Simulation summary

With PBE, we obtain for cubic Ni4TiGeO8 (F-43m, #216) (+1.5% (111) biaxial strain) a largest atomic spin magnetic moment of 1.584 μ_B.
Calculations on hexagonal WMo2ReSe8 (P-6m2, #187) (-1% (0001) biaxial strain) with PBE+D3(BJ) yield a largest atomic spin magnetic moment of 0.000 μ_B, an energy difference ΔE with respect to the unstrained lattice of 2.459 meV/atom and a half-trace of the in-plane stress tensor (compression negative) of -1.895 GPa.
Calculations on tetragonal SrCu2B2O6 (I4/mcm, #140) (+2% (100) biaxial strain) with RPBE+U (remark: not the ground state; doubtful) yield a largest atomic spin magnetic moment of 0.718 μ_B.
Calculations on NbWCo4 (F-43m) (+1.5% uniaxial strain along [001]) with PBEsol (remark: doubtful) yield a largest atomic spin magnetic moment of 0.212 μ_B.
With r2SCAN+D3(BJ)-ATM, we obtain for trigonal NbRe3S6Se2 (P3m1, #156) (remark: doubtful) a largest atomic spin magnetic moment of 0.626 μ_B.
Calculations on a two-dimensional structure of VSSe with WC yield a largest atomic spin magnetic moment of 0.802 μ_B.
With PBE0, we obtain for β-CrPO4 ((001) biaxial strain, ε_∥ = +3%, ε_⊥ = 0) (remark: not the ground state) a largest atomic spin magnetic moment of 2.903 μ_B. Experiment gives CrPO4 (Cmcm) an ordered moment of 2.55 μB (for Cr, give or take 0.1, at 5 K, by neutron diffraction, on a powder).
Calculations on KTi2TaO6 (P4mm) with PBE (remark: not the ground state; doubtful) yield a largest atomic spin magnetic moment of 1.225 μ_B.
Calculations on Mn2OS (P21/m) (-2.4% biaxial strain in the (100) plane, other dimensions held) with PBE yield a largest atomic spin magnetic moment of 3.994 μ_B.
With PBE, we obtain for orthorhombic Sc3Fe2Ge3 (Cmcm, #63) a largest atomic spin magnetic moment of 0.000 μ_B.
Calculations on orthorhombic MnReO3F2 (Cmcm, #63) with r2SCAN yield a largest atomic spin magnetic moment of 4.540 μ_B.
With PW91, we obtain for a two-dimensional structure of LiFeI4 a largest atomic spin magnetic moment of 3.283 μ_B.
Calculations on NiAs-type MnSe (uniaxial strain ε = -1% along [1-100]) with PBE yield a largest atomic spin magnetic moment of 4.042 μ_B, an energy difference ΔE with respect to the unstrained lattice of 0.495 meV/atom and a uniaxial normal stress (compression negative) of -0.714 GPa.
Calculations on orthorhombic CaCoCrO4 (Pnma, #62) with r2SCAN yield a largest atomic spin magnetic moment of 2.870 μ_B.
Calculations on orthorhombic SrCaCo4O8 (Imm2, #44) with r2SCAN yield a largest atomic spin magnetic moment of 2.760 μ_B.
With r2SCAN, we obtain for monoclinic AgCuCr2O4 (C2/m, #12) a largest atomic spin magnetic moment of 2.868 μ_B.
With PBE+U, we obtain for monoclinic Na2V4O9 (C2/m, #12) a largest atomic spin magnetic moment of 1.090 μ_B.
Calculations on tetragonal SrCeAlO4 (I4mm, #107) with HSE03 yield a largest atomic spin magnetic moment of 0.896 μ_B.
Calculations on rhombohedral Fe3Pd7Ga4 (R3, #146) with PBE yield a largest atomic spin magnetic moment of 3.040 μ_B.
With PBE, we obtain for ScZrMn12P7 (Pm) a largest atomic spin magnetic moment of 2.520 μ_B.
Calculations on Gd4Rh7Sb6 (Im-3m) with PBE+U yield a largest atomic spin magnetic moment of 6.900 μ_B.
With PBE+U, we obtain for hexagonal Rb3MgNi2F9 (P63/mmc, #194) a largest atomic spin magnetic moment of 1.840 μ_B.
With PBEsol, we obtain for rhombohedral ScBi2FeO6 (R3, #146) a largest atomic spin magnetic moment of 3.909 μ_B.
Calculations on orthorhombic Rb3CuMnO4 (Cmcm, #63) with PBE+U yield a largest atomic spin magnetic moment of 3.790 μ_B.